## AuInO2 (space group R-3m, No. 166)
PBEsol results
V/N: 14.7 A^3/atom

## rock-salt NbN
WC results
V/N: 10.6 A^3/atom
measured: volume 10.50 Å³/atom (diffraction)